Simulation summary

Within r²SCAN, Ca2C in Fm-3m is found to have a density of 2.499 g/cm³, a mean distance to the nearest neighbour of 2.709 Å, a lattice constant a of 6.257 Å and a mean distance from the Ca site to its 4 nearest neighbours of 2.709 Å. VSe2 in P63/mmc (on the lattice of VS2) was studied in HSE06+D3(BJ) (remark: without LO-TO splitting), where its top optical phonon equals 418 cm-1. TiNiAl₂ in Cmcm, no. 63 (in the ScNiAl₂ lattice) was studied in HISS, where its density of states within about 0.2 eV of the Fermi level equals 0.466 states/eV per atom. Within r²SCAN, CdLa₂PbO₆ in R3, no. 146 (remark: without LO-TO splitting) is found to have a top optical phonon of 546 cm-1. Within vdW-DF3-opt2, Ca₂N₂F in C2/c, no. 15 is found to have a calculated band gap of 0.0 eV. NiPt2Te6 in R-3 was studied in PET-OMAD-S (machine-learned potential), where its bulk modulus equals 68 GPa. Within SG4, SrCaN12 in F222 (remark: doubtful) is found to have a hole mass (harmonic mean over directions) of 5.095 m_e. Cs₄ZnP₂ in R-3m, no. 166 (-1.6% equibiaxial strain in (0001)) was studied in r²SCAN (remark: without LO-TO splitting), where its top optical phonon equals 413 cm-1. Within PET-MAD-S 1.6+D3(BJ) (machine-learned potential), In₄BAsP₂Sb₂ in Cm, no. 8 is found to have a shear modulus (Hill average) of 31.58 GPa, a Young's modulus (Hill average) of 81.22 GPa, a highest zone-centre vibration of the computed cell of 642.3 cm⁻¹, an energy of mixing from In4BAs3Sb2 and In4BP3Sb2 in the Cm structure of -2.316 meV/atom, a Poisson's ratio (Hill average) of 0.286 and a Vickers hardness (empirical estimate) of 4.769 GPa. K₂LiF₃ in C2/c, no. 15 was studied in HSE06, where its density equals 2.410 g/cm³, its mean distance to the nearest neighbour equals 2.198 Å, its lattice constant a equals 6.260 Å, its lattice constant b equals 11.36 Å, its lattice constant c equals 5.810 Å and its β of the conventional cell equals 108.6 °. Within HSEsol, ordered BaSn₀.₅Ge₀.₅ in Amm2, no. 38 (+0.75% equibiaxial strain in (001)) is found to have a density of states within about 0.2 eV of the Fermi level of 0.267 states/eV per atom, a mean Fermi velocity of 2.910 10⁵ m/s, an energy relative to the unstrained cell of 0.970 meV/atom and a mean in-plane stress, positive in tension of 0.492 GPa. Ba₂ZnH₆ in P-3m1, no. 164 was studied in r²SCAN, where its lowest optical phonon at the zone centre (negative if imaginary) equals 97.24 cm⁻¹, its mean electronic relative permittivity equals 5.255, its long-wavelength refractive index (mean over directions) equals 2.292 and its birefringence (extraordinary less ordinary index) equals -0.081. chalcopyrite ZnSnAs₂ was studied in GGA-PBEsol, where its lowest optical phonon at the zone centre (negative if imaginary) equals 59.17 cm⁻¹, its mean lattice thermal conductivity at 300 K equals 15.24 W/(m K), its lattice thermal conductivity across the c axis at 300 K equals 14.98 W/(m K), its lattice thermal conductivity along the c axis at 300 K equals 15.75 W/(m K) and its mean lattice thermal conductivity at 300 K with a single isotope of each element equals 15.65 W/(m K). Experimentally, ZnSnAs2 (I-42d) has a thermal conductivity of 15 W/(m K) (chalcopyrite, 300 K) and a thermal conductivity of 7.4 W/(m K) (298 K). Within LC-ωPBE, ordered Rb₀.₅K₁.₅NaP in P3m1, no. 156 is found to have a lowest optical phonon at the zone centre (negative if imaginary) of 62.71 cm⁻¹. La₂Pd₂GeAs in P-6m2, no. 187 (at a pressure of 4 GPa) was studied in r²SCAN, where its lattice constant a equals 4.333 Å, its lattice constant c equals 8.094 Å, its density equals 8.054 g/cm³, its mean distance to the nearest neighbour equals 2.736 Å, its shortest distance from La to its first shell of neighbours equals 3.206 Å and its longest distance from La to its first shell of neighbours equals 3.229 Å. BaPtGe₃ in I4mm, no. 107 was studied in optPBE-vdW, where its volume equals 22 Å³/atom. As measured, it has a volume of 21.31 Å³/atom (293 K, diffraction). Within r²SCAN, monoclinic NiP2 in C2/c (+1.5% biaxial strain in the (010) plane) is found to have a lattice constant a of 6.557 Å, a lattice constant b of 5.538 Å, a lattice constant c of 5.675 Å, a density of 4.453 g/cm³, a mean distance to the nearest neighbour of 2.197 Å and a shortest distance from P to its first shell of neighbours of 2.197 Å. Measurements on NiP2 (C2/c) find a = 6.374, b = 5.616, c = 5.629 Å (single crystal, 100 K, single-crystal X-ray diffraction, on the paper's own axes). Measurements on unstrained NiP2 (C2/c) find a density of 4.576 g/cm³ (x-ray). Within LDA, LiMgCuSn in F-43m, no. 216 is found to have an elastic constant C44 of 59.35 GPa, a Poisson's ratio (Hill average) of 0.287, a longitudinal speed of sound in a polycrystal of 4.560 km/s, a transverse speed of sound in a polycrystal of 2.492 km/s and an elastic Debye temperature of 330.8 K. Ta2W2Mo in I4mm (+2% uniaxial strain along [100]) was studied in SevenNet-l3i5 (machine-learned potential), where its volume equals 17 Å³/atom. NaOsO₃ in R-3c, no. 167 was studied in r²SCAN, where its lowest optical phonon at the zone centre (negative if imaginary) equals 98.01 cm⁻¹. chalcopyrite CuBSe2 in I-42d (-1.5% uniaxial strain along [110]) was studied in HSE06, where its calculated band gap equals 2.5 eV. HfCoZn in Cmcm, no. 63 was studied in WC, where its density of states within about 0.2 eV of the Fermi level equals 0.539 states/eV per atom. Within r2SCAN+D3(BJ), LuSbI6 in C2 (+2% biaxial strain in the (001) plane) is found to have a volume of 43 Å³/atom. Within HSE06, antiperovskite Co3MgC in Pm-3m (remark: doubtful) is found to have a volume of 12 Å³/atom. InGa3S2Se4 in P1 was studied in SevenNet-0+D3(BJ) (machine-learned potential), where its volume equals 24 Å³/atom. hexagonal VB₂ was studied in HSE06, where its volume equals 8 Å³/atom. When it is measured, the volume is 7.93 Å³/atom (295 K, diffraction). TiNbRu₂ in Cmcm, no. 63 was studied in HSE06, where its volume equals 15 Å³/atom. NaIn2I3 in Immm (-4.5% biaxial strain in the (010) plane) was studied in GGA-PBEsol, where its volume equals 35 Å³/atom. Within rVV10, PtSe₂Cl₆ in P-1, no. 2 is found to have a density of 3.915 g/cm³, a mean distance to the nearest neighbour of 2.263 Å, a lattice constant a of 4.959 Å, a lattice constant b of 6.135 Å, a lattice constant c of 8.275 Å and a mean distance from the Cl site to its first shell of neighbours of 2.268 Å. Within PET-OMat-S (machine-learned potential), Sn₃ZnSe₄ in Amm2, no. 38 (in the Cd₃ZnSe₄ lattice) (remark: without LO-TO splitting) is found to have a top optical phonon of 215 cm-1. Within GGA-PBEsol, HfTi₂Ru₃Al₆ in Imm2, no. 44 is found to have an energy of formation of -0.5 eV/atom. Within AM05, Cs2RbWBr6 in Fm-3m is found to have a density of states within about 0.2 eV of the Fermi level of 1.391 states/eV per atom.